DFT results

Hf₂ZrTiN₄ (#8), biaxial ε_∥ = +1.5%, (001) plane / PET-MAD-S 1.6 (machine-learned potential) / volume 11.5 Å³ per atom
cubic perovskite YAlO₃ (#221) / PBE / volume 10.2 Å³ per atom [experiment: YAlO3 (P63/mmc): volume = 12.34 Å³/atom (diffraction)]
Ru₂PtCuAl₂ (#99) / SevenNet-0 (machine-learned potential) (remark: not the ground state) / volume 13.6 Å³ per atom
Mg₃Hf₃Tl₂ (#38) / MACE-MPA-0 (machine-learned potential) / volume 22.2 Å³ per atom
TaReS₂Te₂ (#187) / r²SCAN+D3(BJ) / volume 21.1 Å³ per atom
TaIrO₄ (#14) / r²SCAN / volume 10.3 Å³ per atom
Zn₄Se₃O (#8) / vdW-DF2 / volume 22.7 Å³ per atom
InTaS₂Se₂ (#6), biaxial ε_∥ = -0.5%, (100) plane / PBE+D3(BJ) / volume 23.2 Å³ per atom
AuCdGe8 (Cmmm) / PBEsol / volume 20.5 Å³ per atom
SiGe (P3m1), -1% uniaxial strain along [1-100] / Tersoff (force field) / volume 21.2 Å³ per atom
AgCu₄ (#12), biaxial ε_∥ = +1%, (100) plane / PBEsol / volume 12.6 Å³ per atom
Li₅NCl₂ (#166) / PET-MAD-S 1.6 (machine-learned potential) / volume 13.6 Å³ per atom
BiScAl₂O₆ (#14) / SevenNet-0+D3(BJ) (machine-learned potential) / volume 12.0 Å³ per atom
ordered CdS₀.₅Se₀.₅ (#115) / vdW-DF-cx / volume 27.2 Å³ per atom
Hf2ZrNbO8 (P-4m2), +1% biaxial strain in the (110) plane / PBEsol / volume 10.9 Å³ per atom
GeC (Pm), -1% uniaxial strain along [100] / PBE / volume 12.6 Å³ per atom
ThSi (P63/mmc), started as NiAs type / r²SCAN+SOC / volume 28.4 Å³ per atom [experiment: ThSi (Pnma): volume = 24.08 Å³/atom (diffraction)]
KBe2BO3Cl2 (R32) / SevenNet-l3i5 (machine-learned potential) / volume 16.9 Å³ per atom
Li2AgBi (Cmcm) / PBEsol+D3 / volume 19.7 Å³ per atom [experiment: Li2AgBi (F-43m): volume = 19.10 Å³/atom (diffraction)]
RuTe2 (Pa-3), at 6 GPa / r²SCAN / volume 21.3 Å³ per atom [experiment: RuTe2 (Pa-3) at ambient pressure: volume = 21.75 Å³/atom (diffraction)]
rocksalt LiCl (#225) / r²SCAN+D4 / volume 16.2 Å³ per atom [experiment: volume = 17.00 Å³/atom (diffraction)]
TiMoS₃Se (#156) / rev-vdW-DF2 / volume 19.0 Å³ per atom
Ba₂TiPbO₆ (#225) / LAK / volume 14.7 Å³ per atom
Nb3RuCN2 (I4mm), at 6 GPa / rVV10 / volume 11.9 Å³ per atom
GeSc2Se2Te2 (Imm2) / PBEsol / volume 25.3 Å³ per atom
Ag₂HCl (#166) / PBE / volume 15.7 Å³ per atom
Ca₂NbWO₆ (#83), at a pressure of 8 GPa / LDA / volume 11.3 Å³ per atom
WCl₆ (#229) / LDA / volume 30.9 Å³ per atom [experiment: WCl6 (R-3): volume = 25.50 Å³/atom (diffraction)]
Al₃P₂Sb (#156) / r²SCAN / volume 23.2 Å³ per atom
GaB₂As₃ (#156) / PBEsol / volume 16.4 Å³ per atom
β-Si₃N₄ (#176), biaxial ε_∥ = -1%, (0001) plane / CHGNet 0.3.0 (machine-learned potential) / volume 10.5 Å³ per atom [experiment: unstrained Si3N4 (P63/m): volume = 10.39 Å³/atom (200 K, diffraction)]
YNbO₄ (#65), at a pressure of 5 GPa / PBE / volume 13.1 Å³ per atom [experiment: YNbO4 (C2/c) at ambient pressure: volume = 12.36 Å³/atom (diffraction)]